{"formula": "LaCrF6", "sg": "Fm-3m", "case": "(001) surface, 4.2 Å film", "xc": "HSE06", "net magnetic moment [μB/atom]": 0.38}
{"formula": "trigonal ZnMg3Si2O8", "sg": "P-3m1, No. 164", "case": "In_Si, substituted fraction x = 1/6", "xc": "r2SCAN", "net spin moment of the cell [μB]": 0.999, "largest spin moment on one atom [μB]": 0.135}
{"formula": "monoclinic NpLi2Na2O5", "sg": "Cm, No. 8", "xc": "HLE17", "largest spin moment on one atom [μB]": 1.483}
{"formula": "rhombohedral AgMg2O6I", "sg": "R3, No. 146", "case": "neutral I_Mg (site 1 of 2), 40-atom supercell", "xc": "r2SCAN", "net spin moment of the cell [μB]": 1, "largest spin moment on one atom [μB]": 0.223}
{"formula": "Zr3Pd2Zn", "sg": "P4mm", "xc": "r2SCAN", "density of states within about 0.4 eV of the Fermi level [states/eV per atom]": 0.762}
{"formula": "orthorhombic SnCu2Te3(010) slab", "sg": "Imm2, No. 44", "case": "19.3 Å thick", "xc": "WC", "density of states within about 0.2 eV of the Fermi level [states/eV per atom]": 0.127}
{"formula": "orthorhombic Ge5Si7", "sg": "Pmm2, No. 25", "case": "Sn_Ge (site 4 of 5), Sn doping level: 20%", "xc": "TASK", "computed widest gap near the Fermi level [eV]": 0.634, "computed gap between filled and empty levels [eV]": 0.634}
{"formula": "MgZr2Ir3", "sg": "P4/mmm", "case": "(101) surface, 12.4 Å film", "xc": "PBEsol", "surface energy [J/m2]": 2.40}
{"formula": "rhombohedral B4P2AsSb", "sg": "R3m, No. 160", "xc": "N12-SX", "computed widest gap near the Fermi level [eV]": 0.943, "computed gap between filled and empty levels [eV]": 0.943}
{"formula": "monoclinic SnRhY2", "sg": "P2_1/m, No. 11", "xc": "vdW-DF3-opt1", "density of states within about 0.2 eV of the Fermi level [states/eV per atom]": 0.512}
{"formula": "orthorhombic Zn2NBr", "sg": "Pna2_1, No. 33", "xc": "HSE06", "computed band gap [eV]": 3.34, "lab value": "band gap = 3.28 eV"}
{"formula": "HfTaSSe3", "sg": "P3m1", "case": "neutral Hf vacancy, 24-atom cell", "xc": "rVV10", "density of states within about 0.4 eV of the Fermi level [states/eV per atom]": 0.653}
{"formula": "hexagonal Rh6LaGe3As", "sg": "P-6m2, No. 187", "case": "Pb_Ge, substituted fraction x = 1/9", "xc": "PET-MAD-S 1.6 (machine-learned potential)", "substitution energy [eV]": 1.76}
{"formula": "rhombohedral BiSc6O12", "sg": "R-3, No. 148", "case": "neutral V_O (4-fold site), 38-atom supercell, elemental reference states", "xc": "BLYP", "remark": "doubtful: it includes the strain energy of another functional's geometry", "formation energy [eV]": -0.32}
{"formula": "Cs2AlF5", "sg": "P4/mmm", "xc": "M05-2X", "computed band gap [eV]": 11.02}
{"formula": "monoclinic gallium niobate", "sg": "P2/c, No. 13", "xc": "SevenNet-l3i5 (machine-learned potential)", "bulk modulus [GPa]": 185}
{"formula": "SnTeS4", "case": "Bi_Sn in a sheet, substituted fraction x = 1/12", "xc": "rMS-RPBEl", "work function [eV]": 5.97}
{"formula": "monoclinic IrNb(001) slab", "sg": "P2_1/m, No. 11", "case": "9.8 Å thick", "xc": "PBEsol+DMFT", "largest lasting moment of a d shell in the paramagnet [μB]": 0.134, "largest instantaneous moment of a d shell [μB]": 1.734, "mass enhancement of the quasiparticles": 1.080}
{"formula": "rhombohedral Mo4Nb3", "sg": "R-3, No. 148", "case": "Ta_Nb, substituted fraction x = 1/12", "xc": "r2SCAN+SOC", "density of states within about 0.4 eV of the Fermi level [states/eV per atom]": 0.595}
{"formula": "rhombohedral CrZr6N7", "sg": "R-3m, No. 166", "case": "neutral V_Zr (site 2 of 3), 42-atom supercell", "xc": "HSE06", "remark": "doubtful", "net spin moment of the cell [μB]": 7.112}
{"formula": "NbMo2Se4Te2", "case": "neutral Te vacancy in a sheet, 27-atom cell", "xc": "PBEsol", "density of states within about 0.4 eV of the Fermi level [states/eV per atom]": 0.463}
{"formula": "tetragonal SnPb3Se4(100) slab", "sg": "I4/mmm, No. 139", "case": "9.1 Å thick", "xc": "HSE06", "computed band gap [eV]": 0.86}
{"formula": "hexagonal palladium monotelluride", "case": "Na_Pd, substituted fraction x = 1/16", "xc": "r2SCAN", "substitution energy [eV]": -0.37}
{"formula": "tetragonal ZrHf4C2N3", "sg": "I4mm, No. 107", "xc": "PBEsol", "volume [Å³/atom]": 11.8}
{"formula": "arsenopyrite-type rhodium diphosphide", "xc": "evGW0@r2SCAN", "onset of strong absorption (10 per μm) [eV]": 1.822, "reflectance at 589 nm [%]": 44.84, "refractive index at 589 nm": 4.885, "extinction coefficient at 589 nm": 0.888, "refractive index at 193 nm": 1.886, "extinction coefficient at 193 nm": 2.523}
{"formula": "tetragonal AgPtSc", "sg": "P4/nmm, No. 129", "xc": "PBEsol", "density of states within about 0.2 eV of the Fermi level [states/eV per atom]": 0.528, "shear modulus (Hill average) [GPa]": 32.02, "Young's modulus (Hill average) [GPa]": 88.35, "elastic constant C11 [GPa]": 138.4, "elastic constant C12 [GPa]": 130.2, "elastic constant C13 [GPa]": 89.36}
{"formula": "triclinic Pb3Te2Br2", "sg": "P-1, No. 2", "xc": "DD-RSH-CAM", "computed band gap [eV]": 1.62}
{"formula": "tetragonal GaIn6As7", "sg": "I-4m2, No. 119", "case": "neutral Li_i, 28-atom supercell, elemental reference states", "xc": "optB88-vdW", "remark": "doubtful: it includes the strain energy of another functional's geometry", "formation energy [eV]": 0.02}
{"formula": "monoclinic zirconium trisulfide", "sg": "P2_1/m, No. 11", "case": "Ag_Zr, substituted fraction x = 1/8", "xc": "PET-OMat-S+D3(BJ) (machine-learned potential)", "substitution energy [eV]": 6.97}
{"formula": "stannite Cu2CdSiTe4", "sg": "I-42m", "case": "Ag substituting for Cu, 1 in 8", "xc": "PBEsol", "computed widest gap near the Fermi level [eV]": 0.291, "computed gap between filled and empty levels [eV]": 0.291}
{"formula": "tetragonal Fe5B2Si", "sg": "I4/mcm, No. 140", "case": "Mg_Si, substituted fraction x = 1/4", "xc": "r2SCAN", "substitution energy [eV]": 2.81}
{"formula": "rhombohedral Ga4HgAs4S(11-20) slab", "sg": "R3m, No. 160", "case": "8.0 Å thick", "xc": "HSE06", "electron affinity [eV]": 3.65}